DFT results

HSE06@PBE predicts that a nanosheet of GaIn5Se6 (remark: doubtful) has a VBM depth below vacuum of 6.30 eV.
r2SCAN meta-GGA gives the GaAlAs2(010) surface in Cm (4.0 Å thick) a VBM depth below vacuum of 5.88 eV.
HSE06@PBE gives the PbBaSSe(11-20) surface in R3m (6.8 Å thick) a VBM depth below vacuum of 4.51 eV.
DFT (PBE) gives the (11-20) surface of In2PSb in P3m1 (4.4 Å film) a VBM depth below vacuum of 5.23 eV.
DFT (PBE) predicts that the beta-NaFeO2-type MgSiN2(100) surface (10.6 Å thick) has a VBM depth below vacuum of 4.76 eV.
HSEsol gives a nanosheet of BiSbSe3 (remark: doubtful) a VBM depth below vacuum of 6.24 eV.
DFT (PBE) gives the (110) face of anatase (TiO2) (6.7 Å thick) a VBM depth below vacuum of 6.50 eV. As measured, TiO2 (anatase, I41/amd) has an ionisation energy of 7.3 eV (valence band maximum relative to vacuum).
DFT-LDA gives the Al3GaSb4(11-20) surface in R3m (4.4 Å thick) a VBM depth below vacuum of 5.12 eV.
DFT (PBE) predicts that the Cd4SeTe3(010) surface in Cm (6.9 Å thick) has a VBM depth below vacuum of 5.52 eV.
DFT (PBEsol) gives the (0001) surface of GaAlO3 in R-3 (17.7 Å film) a VBM depth below vacuum of 6.65 eV.
DFT-LDA predicts that the hexagonal diamond Si(11-20) surface (H-passivated thin film, t = 7.6 Å) has a VBM depth below vacuum of 5.02 eV.
DFT (PBEsol) gives the TaNaO3(100) surface in Cmcm (10.8 Å thick) a VBM depth below vacuum of 7.08 eV.
RPBE predicts that a neutral missing S atom (VS) in a sheet of MoS2 (-2.4% in-plane biaxial strain, 36-atom supercell) has a VBM depth below vacuum of 5.72 eV.
DFT-LDA gives the CdS(10-10) surface in P63/mmc (6.6 Å thick) a VBM depth below vacuum of 5.82 eV. As measured, CdS (P63mc) has an ionisation energy of 7.26 eV (photoemission).
PBE+D3(BJ) predicts that a (100) slab of ZnMg4O5 (~13 Å slab cut parallel to {211} of the cubic parent structure, with Ca occupying the outermost Mg sites) has a VBM depth below vacuum of 2.95 eV.
DFT (PBE) predicts that a (0001) slab of SiO2 (film thickness ~9 Å) has a VBM depth below vacuum of 8.37 eV.
rev-vdW-DF2 gives a nanosheet of Tl2ClI in Amm2 (layer count 3) (remark: doubtful) a VBM depth below vacuum of 4.96 eV.
HSE06@PBE predicts that the ZnMgO2(010) surface in Pmc21 (5.7 Å thick) has a VBM depth below vacuum of 7.85 eV.
PBE+SOC predicts that the rock salt PbTe(001) surface (13.1 Å thick) has a VBM depth below vacuum of 4.57 eV. Experiment gives PbTe (Fm-3m) an ionisation energy of 5 eV (photoemission threshold).
HSE06@PBE predicts that the zinc blende CdTe(110) surface in F-43m (11.7 Å thick) has a VBM depth below vacuum of 5.69 eV. Experimentally, it has an ionisation energy of 5.8 eV ((110) face).
revPBE+D3(BJ) predicts that the wurtzite GaN(10-10) surface (5.5 Å thick) has a VBM depth below vacuum of 5.48 eV. Experimentally, GaN (P63mc) has an ionisation energy of 7.5 eV (p-type; sum of electron affinity and band gap).
DFT (PBE) predicts that the AlIn4P3As2(11-20) surface in R3m (4.2 Å thick) has a VBM depth below vacuum of 5.31 eV.
HSE06@PBE predicts that the Au2O3(010) surface in Fdd2 (12.8 Å thick) (remark: doubtful: the step to a band edge, which was taken from another method's bands, may not hold here) has a VBM depth below vacuum of 7.54 eV.
r2SCAN+D3(BJ) predicts that a nanosheet of PbO in Pmn21 (layer count 4) has a VBM depth below vacuum of 4.77 eV.